Simulation summary

| compound | space group | case | theory | V/N [Å³ per atom] | measured |
|---|---|---|---|---|---|
| Pd5Ag | P4/mmm | - | MACE-MPA-0 (machine-learned potential) | 16 | - |
| BS | R3m, rhombohedral | - | SCAN+rVV10 | 14 | - |
| TaW₅Mo₂ | I4/mmm, tetragonal | - | GGA-PBEsol | 16 | - |
| PdPtGeSi | Pmc2₁, orthorhombic | - | GGA-PBEsol | 15 | - |
| TiNbTaC₃ | Imm2, orthorhombic | - | SevenNet-l3i5 (machine-learned potential) | 11 | - |
| HfVAl2 | P4/mmm | - | MACE-MPA-0 (machine-learned potential) | 16 | - |
| CaNbVO6 | Cm | - | PET-OMat-S+D3(BJ) (machine-learned potential) | 13 | - |
| Zr₄N₂AsSb | P-6m2, hexagonal | - | GGA-PBEsol | 16 | - |
| ordered Mg₀.₈Zn₀.₂O | Immm, orthorhombic | -3% (010) biaxial strain | r²SCAN | 9 | - |
| BaHOI | P6₃mc, hexagonal | - | GGA-PBEsol | 25 | - |
| blue gold (AuIn₂) | - | - | r²SCAN | 24 | volume = 22.91 Å³/atom (diffraction) |
| TiV₃C₂N₂ | I4/mmm, tetragonal | - | GGA-PBEsol | 9 | - |
| Si₂Ge₃C | Imm2, orthorhombic | at a pressure of 5 GPa | MS-B86bl | 17 | - |
| Bi₃O₄I | P4/mmm, tetragonal | - | r²SCAN | 19 | - |
| ordered ZrS₁.₅Te₀.₅ | P3m1, trigonal | - | r²SCAN+rVV10 | 25 | - |
| YScO₂ | R-3m, rhombohedral | at a pressure of 12 GPa | GGA-PBEsol | 15 | - |